Simulation summary

## double perovskite Ba2GdSbO6
DFT (PBE) results
atomic volume: 15.8 Å^3/atom

## AgCuAl (P3m1)
EAM (force field) results
atomic volume: 15.4 Å^3/atom

## cubic BTO
MACE-MPA-0 (machine-learned potential) results
atomic volume: 13.1 Å^3/atom
experiment: volume 12.87 Å³/atom (diffraction)

## cubic perovskite BaMoO3 (Pm-3m), +1% biaxial strain parallel to (110)
rev-vdW-DF2 results
atomic volume: 13.4 Å^3/atom

## Sn5Ge7 (C2), +3% biaxial strain parallel to (010)
MACE-MPA-0 (machine-learned potential) results
atomic volume: 26.5 Å^3/atom

## H2CdGeO4 (Pm), +0.5% biaxial strain parallel to (001)
DFT (PBEsol) results
atomic volume: 9.0 Å^3/atom

## HgZnSeTe (R3m)
rSCAN results
atomic volume: 28.9 Å^3/atom

## Heusler Ni2MgIn
DFT (PBE) results
atomic volume: 15.1 Å^3/atom

## CrNiF4 (Cmmm)
DFT (PBEsol) results
remark: not the ground state
atomic volume: 11.5 Å^3/atom

## Ga2TeSe (P-6m2)
PET-OMat-S+D3(BJ) (machine-learned potential) results
atomic volume: 27.2 Å^3/atom

## GaTiTaO6 (P42nm), at 7.5 GPa
r2SCAN meta-GGA results
atomic volume: 10.5 Å^3/atom

## LiBiO3 (R-3c)
DFT-LDA results
atomic volume: 11.6 Å^3/atom